Simulation summary

| formula | space group | system | functional | remark | result | experiment |
|---|---|---|---|---|---|---|
| Sc3CrO6 | R-3 | - | vdW-DF-cx | - | lattice constant a 8.747 Å; cell length c 10.175 Å | a = 8.82, c = 10.22 Å |
| rhombohedral lithium metaniobate | R3c, no. 161 | - | rVV10 | - | bulk modulus B_0 114 GPa | bulk modulus = 112 GPa |
| eitelite Na2Mg(CO3)2 | - | - | DFT (r2SCAN) | - | cohesive energy per atom 5.31 eV atom⁻¹ | - |
| BaGa2Ge2O8 | P21/c | on the r2SCAN+D4 structure | DFT (r2SCAN) | - | high-frequency dielectric constant 2.89 | - |
| L12 Zr3Al | - | - | optB86b-vdW | - | formation enthalpy -0.31 eV atom⁻¹ | - |
| hexagonal Cs2W3O9(TeO3) | P63, no. 173 | - | HSE06+D3 | - | lattice constant a 7.292 Å; cell length c 12.287 Å | a = 7.328, c = 12.408 Å (296 K, diffraction) |
| NaH | Fm-3m | - | HSEsol | - | calculated E_g (direct) 5.72 eV | - |
| trippkeite copper(II) metaarsenite | - | - | rev-vdW-DF2 | - | shear modulus of a randomly oriented polycrystal 12.1 GPa; E (polycrystalline average) 32.2 GPa; Poisson's ratio (polycrystalline average) 0.332; elastic constant C11 31.5 GPa; elastic constant C12 26.4 GPa; elastic constant C13 16.9 GPa | - |
| half-Heusler LiCdP | - | - | SCAN | - | mean atomic volume 18.7 Å³ per atom | - |
| orthorhombic BiTaO4 (bismuth orthotantalate) | Pnna, no. 52 | - | PBE+D3 | - | lattice constant a 5.689 Å; lattice parameter b 11.797 Å; cell length c 4.992 Å | a = 5.638, b = 11.773, c = 4.961 Å (diffraction, on the paper's own axes) |
| tetragonal HoVO4 (holmium vanadate) | I41/amd, no. 141 | - | hybrid DFT (HSE06) | - | mean atomic volume 13.1 Å³ per atom | volume = 12.98 Å³/atom (diffraction) |
| orthorhombic elemental iodine | Cmce, no. 64 | - | rVV10 | - | calculated bandgap 0.74 eV | band gap = 1.3 eV |
| alpha-uranium disilicide | - | - | r²SCAN, corrected for spin-orbit coupling | - | formation enthalpy -0.43 eV atom⁻¹ | formation enthalpy = -128.1 kJ/mol, or -0.4425 eV/atom (tellurium reaction calorimetry) |
| scheelite calcium wolframate | - | - | r²SCANh | - | calculated E_g (direct) 5.53 eV | - |
| B2 RhAl | Pm-3m | - | r²SCAN0 | - | mean atomic volume 12.9 Å³ per atom | - |
| anti-NiAs-type chromium(I) hydride | - | - | vdW-DF2 | - | lattice constant a 2.722 Å; cell length c 4.435 Å | a = 2.719, c = 4.433 Å (powder, 8 K, neutron diffraction) |
| monoclinic CaTe2O5 | P21/c, no. 14 | - | B3LYP | - | lattice constant a 9.791 Å; lattice parameter b 5.953 Å; cell length c 11.118 Å; ∠(a, c) 113.34 ° | - |
| tetragonal Ba2TbNbO6 | I4/m, no. 87 | - | hybrid DFT (HSE06) | of the electrons alone, at long wavelengths | refractive index 2.06; optical anisotropy Δn 0.0134 | - |
| Ag2WO4 | Pnn2 | - | HSE06, corrected for spin-orbit coupling | - | calculated E_g (direct) 3.32 eV | optical gap = 3.22 eV (at an unstated temperature, on a commercial sample) |
| L21 Ni2TiGa | - | - | revTPSS | - | lattice constant a 5.810 Å | a = 5.88 Å (diffraction) |
| rock-salt lithium bromide | - | - | r²SCAN+rVV10 | - | TO phonon frequency at Γ 176 cm-1 | zone-centre TO phonon = 170.9 cm⁻¹ (300 K) |
| tetragonal NaInTe2 | I4/mcm, no. 140 | structure from r2SCAN with the rVV10 vdW correction | HLE17 | - | calculated E_g (direct) 1.14 eV | - |
| Fe2Mo3O8 | P63mc | - | LAK | in its own antiferromagnetic order | net spin moment 0.00 μB per atom | - |
| tetragonal Ca12Al14O33 (dodecacalcium hepta-aluminate) | I-4, no. 82 | - | r²SCAN0 | without LO-TO splitting | highest Γ-point phonon frequency 956 cm-1 | - |
| scheelite-type barium tungsten oxide | - | - | RPBE | - | shear modulus of a randomly oriented polycrystal 19.7 GPa; E (polycrystalline average) 51.7 GPa; Poisson's ratio (polycrystalline average) 0.312; elastic constant C11 75.6 GPa; elastic constant C12 35.4 GPa; elastic constant C13 31.9 GPa | - |
| tetragonal LaCuOSe (lanthanum copper oxyselenide) | P4/nmm, no. 129 | geometry optimized with r2SCAN | CAM-B3LYP | - | calculated bandgap 5.53 eV | band gap = 2.8 eV (powder, diffuse reflectance absorption edge) |
| caesium silver bismuth chloride double perovskite | - | - | HSE06, corrected for spin-orbit coupling | - | calculated E_g (direct) 2.97 eV | - |
| wulfenite (PbMoO4) | I41/a | - | revPBE | - | frequency of the highest optical mode at Γ with LO–TO splitting 855 cm-1 | - |
| NaCl-type caesium fluoride | - | geometry optimized with r2SCAN | G0W0@r²SCAN, plus r²SCAN's shift by spin-orbit coupling | - | calculated E_g (direct) 9.42 eV | - |
| Pd2TiIn | Fm-3m | - | rVV10 | - | mean atomic volume 17.1 Å³ per atom | - |
| sulvanite Cu3NbSe4 | P-43m | - | RPBE | - | formation enthalpy -0.51 eV atom⁻¹ | - |
| NaI | Fm-3m | - | DFT (PBEsol) | - | TO phonon frequency at Γ 118 cm-1 | zone-centre TO phonon = 117 cm⁻¹ (infrared reflectivity oscillator fit) |